Compound  Space group  System  experiment  Method  Remark  Volume [Å³/atom]
titanium disulphide  P3̄m1  uniaxial strain ε = +0.75% along [112̄0]  unstrained TiS2 (P-3m1): volume = 18.96 Å³/atom (diffraction)  GFN1-xTB (tight binding)  doubtful: it relaxed to a cell whose proportions differ from the given one's by over 8%  17